Superconducting temperature, by material and method

fcc Th: calculated: PBEsol + spin-orbit coupling, by Allen and Dynes formula 0.65 K; r2SCAN, by Allen and Dynes formula 1.8 K; DFT (r2SCAN) 1.6 K | lab: 1.368 K (A1); 1.37 K (α); 1.38 K (α, A1)
L12 LaTl3 (Pm-3m): calculated: r2SCAN, by Allen and Dynes formula 1.4 K; DFT (r2SCAN) 1.2 K; PBEsol + spin-orbit coupling, by Allen and Dynes formula 2.1 K | lab: 1.57 K (Cu3Au type); 1.63 K (AuCu3 type)
La3Ni4Si4 (Immm): calculated: DFT (r2SCAN) 2.5 K; r2SCAN, by McMillan's formula 2.8 K; r2SCAN, by Allen and Dynes formula 2.9 K | lab: 1 K
Th2Pd (I4/mcm): calculated: r2SCAN, by Allen and Dynes formula 2.1 K; DFT (r2SCAN) 1.8 K; r2SCAN, by McMillan's formula 2 K | lab: 0.85 K (C16)
ScGe2 (Cmcm): calculated: DFT (r2SCAN) 1.2 K; anisotropic Eliashberg theory in r2SCAN 1.3 K; anisotropic Eliashberg theory in PBEsol 0.6 K | lab: 1.3 K; 1.31 K (ZrSi2 type, oC12)
OsAl (Pm-3m): calculated: anisotropic Eliashberg theory in PBEsol 0.6 K; isotropic Eliashberg theory in PBEsol 0.5 K; Eliashberg theory (on r2SCAN's linear response, with PBEsol's spin-orbit correction), by isotropic Eliashberg theory 0.7 K | lab: 0.39 K
Hf2Ga (I4/mcm): calculated: r2SCAN, by McMillan's formula 1.7 K; PBEsol + spin-orbit coupling 0.92 K; DFT (r2SCAN) 1.5 K | lab: 0.21 K (C16 (Al2Cu type))
RhGe (Pnma): calculated: DFT (r2SCAN) 2.1 K; r2SCAN, by McMillan's formula 2.5 K; anisotropic Eliashberg theory in r2SCAN 2.6 K | lab: 0.96 K
ZrGe2 (Cmcm): calculated: isotropic Eliashberg theory in r2SCAN 0 K; anisotropic Eliashberg theory in PBEsol 0 K; DFT (r2SCAN) 0 K | lab: 0.3 K (oC12 (ZrSi2))
CaIrSi3 (I4mm): calculated: DFT (r2SCAN) 3.6 K; PBEsol + spin-orbit coupling, by Allen and Dynes formula 2.7 K; Eliashberg theory (on r2SCAN's linear response, with PBEsol's spin-orbit correction), by isotropic Eliashberg theory 3.7 K | lab: 3.6 K (from the specific heat's onset, on a multiphase polycrystal)
SrSnP (P4/nmm): calculated: r2SCAN, by Allen and Dynes formula 1.5 K; DFT (r2SCAN) 1.3 K; PBEsol + spin-orbit coupling, by Allen and Dynes formula 0.49 K | lab: 2.3 K (by heat capacity, on a single crystal)
ThGa2 (I41/amd): calculated: anisotropic Eliashberg theory in PBEsol 0 K; isotropic Eliashberg theory in PBEsol 0 K | lab: 2.56 K (Cc type, tetragonal)